Hg2SSe (space group P3m1), (11-20) surface, 8.5 Å film | DFT-PBEsol | calculated electronic band gap 0.84 eV
monoclinic GaIn₂PAs₂ (space group Cm), (0 1 0) surface plane, 6.2-Å-thick slab | WC | calculated electronic band gap 0.42 eV
H5As3O10 (space group P-1) | HSE06@PBE | calculated electronic band gap 5.04 eV
monoclinic ordered MgGe₀.₅Sn₀.₅N₂ (space group Pc) | HSE06@PBE | calculated electronic band gap 2.83 eV
Al3GaF12 (space group Im-3m) | PBE+D3(BJ) | calculated electronic band gap 6.13 eV
tetragonal RbCsFCl (space group P4mm) | BLYP | calculated electronic band gap 4.86 eV
cubic SnPtSe (space group P2₁3), (0 0 1) surface plane, 12.7-Å-thick slab | DFT-HSE06 | calculated electronic band gap 0.88 eV
Cu3TaTe4 (space group P-43m) | PBE0 | calculated electronic band gap 2.56 eV
monoclinic NbTa₂HfC₄ (space group C2/m), (0 1 0) surface plane, 7.9-Å-thick slab | DFT-r2SCAN | calculated electronic band gap 0.00 eV
rhombohedral ordered Ga₀.₅Al₀.₅P₀.₅Sb₀.₅ (space group R3m), (112̄0) surface plane, 8.2-Å-thick slab | rSCAN | calculated electronic band gap 1.10 eV
tetragonal ordered Ba₀.₇₅Ca₀.₂₅FCl (space group I4mm) | PBE0@PBE | calculated electronic band gap 7.60 eV
Li3PSe2S2 (space group Fmm2) | DFT-PBE | calculated electronic band gap 2.23 eV
BiSbTe3 (space group C2/m), sheet, 2 layers | HSE03 | calculated electronic band gap 0.62 eV
β-sodium disulfide, (112̄0) surface plane, 9.0-Å-thick slab | HSE06@PBE | calculated electronic band gap 2.43 eV
tetragonal ZrGeSb (space group P4/nmm), (1 0 1) surface plane, 10.4-Å-thick slab | DFT-PBEsol | calculated electronic band gap 0.00 eV
ferroelectric LiNbO3 (space group R3c), (11-20) surface, 7.7 Å film | HSE06@PBE | calculated electronic band gap 4.75 eV [experimental value: bulk LiNbO3 (trigonal, R3c): band gap 4.0 eV]
hexagonal cadmium telluride, (101̄0) surface plane, 12.1-Å-thick slab | BLYP | calculated electronic band gap 1.14 eV [experimental value: CdTe (P63mc): band gap 1.47 eV (film, UV-Vis absorption)]
NaGeI3 (space group P21/m) | optB86b-vdW | calculated electronic band gap 1.79 eV
orthorhombic ZnHg₂Te₃ (space group Imm2), (0 1 0) surface plane, 6.7-Å-thick slab | DFT-HSE06 | calculated electronic band gap 1.74 eV
orthorhombic silver(I) selenide (space group Cmcm), (0 1 0) surface plane, 7.8-Å-thick slab | DFT-PBEsol | calculated electronic band gap 0.96 eV [experimental value: bulk Ag2Se (P212121): band gap 0.2 eV (polycrystal)]
ZrN (space group P63/mmc), (10-10) surface, 10.9 Å film | DFT-PBEsol | calculated electronic band gap 0.00 eV [experimental value: bulk ZrN (Fm-3m): band gap 0 eV (a metal, no gap)]
zinc-blende indium(III) phosphide, (1 1 0) surface plane, 4.2-Å-thick slab | DFT-PBEsol | calculated electronic band gap 1.79 eV [experimental value: bulk InP (zincblende, F-43m): band gap 1.34 eV (300 K, direct)]
trigonal TiTl₂F₆ (space group P3̄m1) | MS2 | calculated electronic band gap 4.04 eV
Hf2Se3Te (space group Cm), sheet, 2 layers | optB88-vdW | calculated electronic band gap 0.00 eV